Calculated properties

PBE+U gives Na6Ti2CrF18 [P321] a net magnetic moment of 0.07 μB per atom.
GGA-PBEsol gives K2AgTlF6 [Fm-3m] a volume of 18.0 Å³ per atom.
HSE03 gives a two-dimensional crystal of BiSbSe2Te an electron affinity of 4.64 eV.
PET-OMAD-S (machine-learned potential) predicts that B1 ZnO (under biaxial strain of +1.5% in the (001) plane) has a volume of 9.8 Å³ per atom. When unstrained ZnO (P63mc) is measured, the volume is 11.90 Å³/atom (293 K, diffraction).
WC gives Fe8Co7Ni [P4/mmm] (under biaxial strain of -1% in the (001) plane) a net magnetic moment of 2.22 μB per atom.
GGA-PBEsol predicts that cubic SrTiO3 (-2.4% strain applied along the [110] axis) has a volume of 11.7 Å³ per atom. In experiments on unstrained SrTiO3 (Pm-3m), the volume is 11.91 Å³/atom (diffraction).
r2SCAN meta-GGA predicts that ordered Sn0.5Si0.5O2 [Cmmm] (under biaxial strain of -3% in the (001) plane, other dimensions fixed) has a lowest optical phonon at the zone centre (negative if imaginary) of 97.46 cm⁻¹ and a mean electronic relative permittivity of 3.611.
GGA-PBE predicts that K2TaSbO6 [Fm-3m] has a Poisson's ratio (Hill average) of 0.205, a longitudinal speed of sound in a polycrystal of 7.128 km/s, a transverse speed of sound in a polycrystal of 4.344 km/s and an elastic Debye temperature of 605.1 K.
GGA-PBE predicts that Li2NbSbO6 [R-3] (remark: without LO-TO splitting) has a highest zone-center phonon frequency of 804 cm⁻¹.
GGA-PBE predicts that ErFeNiSi2 [I-4m2] has a net magnetic moment of 0.53 μB per atom.
r2SCAN meta-GGA gives TiTaWSi6 [P2] (-3% strain applied along the [001] axis) a volume of 13.6 Å³ per atom.
r2SCAN meta-GGA gives a two-dimensional crystal of GaSbSeTe2 a work function of 4.98 eV.
PET-OMat-S+D3(BJ) (machine-learned potential) gives cubic perovskite SrZrO3 a volume of 14.3 Å³ per atom. When SrZrO3 (Pnma) is measured, the volume is 13.79 Å³/atom (diffraction).
GGA-PBE gives TaSnS3Se [P3m1] (remark: doubtful: it includes the strain energy of another functional's geometry) a formation energy of -0.58 eV per atom.
RPBE predicts that ordered Hg0.5Zn0.5Se0.5Te0.5 [R3m] has a bulk modulus of 38 GPa.
DFT-LDA gives V2NbN3 [P-6m2] (remark: doubtful) a density of states within about 0.2 eV of the Fermi level of 0.178 states/eV per atom.
PET-MAD-S 1.6 (machine-learned potential) predicts that Hf2Nb2CN3 [R-3m] has a lowest optical phonon at the zone centre (negative if imaginary) of 94.16 cm⁻¹.
GGA-PBEsol gives FeCo4Ni3 [P-4m2] a density of 9.255 g/cm³, a mean distance to the nearest neighbour of 2.435 Å, a lattice constant a of 3.497 Å, a lattice constant c of 6.861 Å and a mean distance from the Fe site to its 12 nearest neighbours of 2.467 Å.
DFT-LDA predicts that Ba2TiSnO6 [P4/mmm] (+3% uniaxial strain along [100]) has a calculated smallest direct gap of 2.673 eV.
r2SCAN meta-GGA predicts that LiTaO3 [R-3c] (under biaxial strain of +4.5% in the (0001) plane) (remark: doubtful: two programs disagree under PBEsol) has an energy relative to the unstrained cell of 35.54 meV/atom.
r2SCAN meta-GGA predicts that Cu3Ag3Sn2 [P4mm] (under biaxial strain of -4.5% in the (001) plane) has a volume of 16.6 Å³ per atom.
GGA-PBEsol gives ordered PbZr0.5Ti0.5O3 [P4mm] (under biaxial strain of +1.2% in the (001) plane) a lowest optical phonon at the zone centre (negative if imaginary) of -98.33 cm⁻¹.
r2SCAN meta-GGA predicts that GeHf2O6 [C222] (under biaxial strain of +2% in the (100) plane) has a mean electron effective mass of 0.65 electron masses.
GGA-PBEsol gives NaY2FeO6 [R-3] a net magnetic moment of 0.30 μB per atom.
r2SCAN meta-GGA gives ordered Hf0.8Zr0.2N [R-3m] (under biaxial strain of +2% in the (010) plane) a density of states within about 0.2 eV of the Fermi level of 0.299 states/eV per atom.
GGA-PBEsol predicts that NiSe [P42/mmc] (-1.5% strain applied along the [001] axis) (remark: without LO-TO splitting) has a highest zone-center phonon frequency of 319 cm⁻¹.
LAK gives KSrZrNbO6 [F-43m] (remark: doubtful) a hole mass (harmonic mean over directions) of 1.459 m_e.
mBJ predicts that ordered Mg0.4Cd0.6Se0.2Te0.8 [Cm] (lattice fixed to that of Mg2Zn3SeTe4) has a hole mass (harmonic mean over directions) of 0.433 m_e.
GFN1-xTB (tight binding) predicts that W7Mo [C2/m] (+1.6% uniaxial strain along [010]) has an energy relative to the unstrained cell of 4.760 meV/atom and a uniaxial stress, positive in tension of 5.404 GPa.
GGA-PBE gives Mg3Zn4O7 [R3m] (R3m atomic arrangement with 14% mixed pairs) a density of 4.299 g/cm³, a mean distance to the nearest neighbour of 1.997 Å, a lattice constant a of 3.268 Å and a lattice constant c of 55.93 Å.
revTPSS predicts that Ba2BiTaO6 [C2/m] (remark: doubtful: it includes the strain energy of another functional's geometry) has a formation energy of -2.58 eV per atom.
LAK predicts that CaCrMoO6 [P312] has a net magnetic moment of 0.22 μB per atom.